Computed values

Within mBJ, InAl5P5Sb in Cm is found to have a calculated maximum gap around the Fermi energy of 1.445 eV and a calculated occupied-unoccupied gap of 1.445 eV.

Within HSE06 hybrid DFT, an In_Zn center in monoclinic ZnSr2TeO6 in C2/m (1/4 substitution) is found to have a calculated maximum gap around the Fermi energy of 2.822 eV and a calculated occupied-unoccupied gap of 0.000 eV. Experimentally, undoped ZnSr2TeO6 (C2/m) has a band gap of 4.14 eV (powder, 298 K, diffuse reflectance).

Within HSE06 hybrid DFT, a Ge_S center (site 3 of 6) in HP2-SiS2 in P21/c (1/24 substitution) is found to have a calculated maximum gap around the Fermi energy of 2.687 eV and a calculated occupied-unoccupied gap of 2.687 eV.

Within HSE06 hybrid DFT, a neutral Li interstitial in W2SSe3 in Imm2 (24-atom cell) (remark: doubtful: the cells may differ in a second way, such as a distortion that only some of them made, so their differences needn't come from the stated change) is found to have a calculated maximum gap around the Fermi energy of 1.243 eV.

Within HSE06 hybrid DFT, an In_Cd center (site 2 of 4) in trigonal Zn2Cd4S3Te3 in P3m1 (1/12 substitution) is found to have a calculated maximum gap around the Fermi energy of 0.399 eV and a calculated occupied-unoccupied gap of 0.000 eV.

Within DD-r²SCANH, Na substituting for Sr (8-fold site) in beta-Sr2SiO4 in P21/c (1 in 8) is found to have a calculated maximum gap around the Fermi energy of 4.205 eV, a calculated occupied-unoccupied gap of 3.381 eV, a total magnetic moment per cell of 1 μ_B and a maximum atom-resolved spin moment of 0.475 μ_B.

perovskite ZrLaNO2 was studied in BEEF-vdW, where its calculated maximum gap around the Fermi energy equals 1.758 eV and its calculated occupied-unoccupied gap equals 1.758 eV. In experiments on ZrLaNO2 (Pnma), the band gap is 2.8 eV.

Within RS-DDH, monoclinic AgLa3O6 in P2/m (remark: doubtful) is found to have a calculated maximum gap around the Fermi energy of 2.768 eV.